SiO2 (P21/c), -2.25% biaxial strain in the (100) plane, other dimensions held | HSE06 | calculated Eg: 7.5 eV [measured: unstrained SiO2 (quartz, P3121): band gap = 9.0 eV (approximate)]
rhombohedral HfOI2 (R3m), at 0.5 GPa | HSE06+D3 | volumetric strain: -2.071 %
tetragonal FeIn3 (P42/mnm) | SevenNet-0 (machine-learned potential) (remark: doubtful: it relaxed to a cell whose proportions differ from the given one's by over 8%) | ΔEf: 0.0 eV/atom
rock-salt TaC (Fm-3m) | SCAN | volume: 11 Å³ per atom [measured: volume = 11.04 Å³/atom (diffraction)]
orthorhombic ZrCoGe (Pnma), +2% uniaxial deformation along [010] | r2SCAN | lattice parameter a: 6.516 Å | lattice parameter b: 4.002 Å | c-axis lattice parameter: 7.113 Å | density ρ: 7.976 g cm⁻³ | average nearest-neighbor distance: 2.509 Å | shortest Zr–neighbor distance in the first coordination shell: 2.743 Å
orthorhombic Ba2PtCu (Amm2) | r2SCAN | density ρ: 7.200 g cm⁻³ | average nearest-neighbor distance: 2.933 Å | lattice parameter a: 4.563 Å | minimum pair distance r_min around Pt sites: 2.631 Å
monoclinic Mg2Ge2P3As (C2) | HSE06 | density ρ: 3.313 g cm⁻³ | average nearest-neighbor distance: 2.395 Å | lattice parameter a: 12.17 Å | lattice parameter b: 5.792 Å | c-axis lattice parameter: 5.832 Å | conventional-cell β: 118.1 deg
rhombohedral ordered GaTe0.25Se0.75 (R3m) | PBEsol+D3 (remark: doubtful: it includes the strain energy of another functional's geometry) | ΔEf: -0.5 eV/atom